DFT results

SnGe3Si6 (Imm2, No. 44)
functional: DFT-r2SCAN
lattice constant a: 3.967 Å
lattice constant b: 3.967 Å
lattice constant c: 28.14 Å

NbLuO4 (C2/m, No. 12), (001)-oriented surface, 20.2 Å film
functional: MACE-MPA-0 (machine-learned potential)
surface energy: 1.05 J/m²

Ir2TiCaGe (I-4m2, No. 119), (100)-oriented surface, 6.0 Å film
functional: DFT-PBEsol
density of states within about 0.2 eV of the Fermi level: 0.560 states/eV per atom

GaLa3O (C2/m, No. 12), (110)-oriented surface, 12.4 Å film
functional: DFT-r2SCAN
work function: 2.37 eV

AlCo4Ti5 (P4/mmm, No. 123), (101)-oriented surface, 8.5 Å film
functional: DFT-PBEsol
surface energy: 2.49 J/m²

AlYGeO5 (Pbam, No. 55), Si incorporated on the Al sublattice, 1 in 4
functional: DFT-r2SCAN
net spin moment of the cell: 0.944 μB
largest spin moment on one atom: 0.078 μB

Fe6BSi2 (P31m), neutral B-on-Si antisite, 27-atom cell
functional: DFT-HSE06
density of states within about 0.4 eV of the Fermi level: 0.252 states/eV per atom
spin polarisation near the Fermi level: -45.28 %
net spin moment of the cell: 43.38 μB
largest spin moment on one atom: 2.791 μB

Ni2Ti (P6_3/mmc, No. 194), Co incorporated on the Ni sublattice (site 1 of 2), 1 in 24
functional: SOGGA
substitution energy: 0.16 eV

Fe2PtPdNi2 (P4/mmm), (110) surface, 11.1 Å film
functional: r²SCAN+rVV10
remark: doubtful: it includes the strain energy of another functional's geometry
surface energy: 2.35 J/m²

Al3NiPt2 (R3m, No. 160), Ga incorporated on the Al sublattice (site 2 of 3), 8.33% Ga
functional: vdW-DF-cx
density of states within about 0.4 eV of the Fermi level: 0.510 states/eV per atom

TiZr3S8, freestanding sheet
functional: DFT-HSE06
computed widest gap near the Fermi level: 1.600 eV
computed gap between filled and empty levels: 1.600 eV

Al, (0001) thin film, about 14 Å thick, with In for the outermost Al
functional: DFT-HSE06
work function: 3.84 eV

Al5Mo (R-3c, No. 167)
functional: DFT-r2SCAN
lattice constant a: 4.902 Å
lattice constant c: 26.21 Å
experimental value: a = 4.951, c = 26.23 Å (diffraction)

ZnHgMg2Se4 (I-42m, No. 121)
functional: DFT-PBEsol
elastic constant C33: 64.31 GPa
elastic constant C44: 23.72 GPa
Poisson's ratio (Hill average): 0.352
longitudinal speed of sound in a polycrystal: 3.855 km/s
transverse speed of sound in a polycrystal: 1.842 km/s
elastic Debye temperature: 208.8 K

Ni2Pd2Fe7Mn5 (Pm, No. 6)
functional: DFT-PBEsol
remark: doubtful
lattice constant a: 7.184 Å
lattice constant b: 3.508 Å
lattice constant c: 8.123 Å

PtY2Si (Amm2, No. 38), (010)-oriented surface, 4.0 Å film
functional: DFT-r2SCAN
ionization energy: 2.19 eV

La3As2S (P-3m1, No. 164), (10-10)-oriented surface, 11.1 Å film
functional: DFT-r2SCAN
density of states within about 0.2 eV of the Fermi level: 0.612 states/eV per atom

ZnSc2Y (P4/mmm, No. 123), neutral Y antisite on the Zn site, 32-atom cell, from the pure elements
functional: DFT-r2SCAN
formation energy: 1.86 eV

AgTl2AsSe4 (P1), neutral As-on-Se antisite (site 3 of 4), 32-atom cell
functional: MS1
net spin moment of the cell: 1 μB
largest spin moment on one atom: 0.187 μB

CuSr2O3 (Immm, No. 71), Sc incorporated on the Cu sublattice, 1 in 5
functional: DFT-r2SCAN
lattice constant a: 3.476 Å
lattice constant b: 3.983 Å
lattice constant c: 12.82 Å
mean distance from the doped site to its 4 nearest neighbours: 2.012 Å
change in volume per atom: 2.219 %

Cu4PtPd5 (P2/m, No. 10)
functional: DFT-HSE06
computed band gap: 0.00 eV

AuPd2Ba (R-3m, No. 166)
functional: r²SCAN+SOC
formation energy: -0.57 eV per atom

PbCN2 (Pnma, No. 62), freestanding sheet, 2 layers
functional: DFT-HSE06
computed band gap: 2.79 eV

V4HgZn3O14 (C2, No. 5)
functional: DFT-r2SCAN
volume: 12.8 Å³ per atom